crystal  symmetry  system  method  Néel temperature from HSE06 energy mapping [K]  observed
CoAl2O4  Fd-3m  transition: Néel  HSE06 fit to orders, Monte Carlo  7  Néel temperature = 9.8 K (with about 6% of the Co swapped with Al, by NMR and neutron diffraction, on a powder)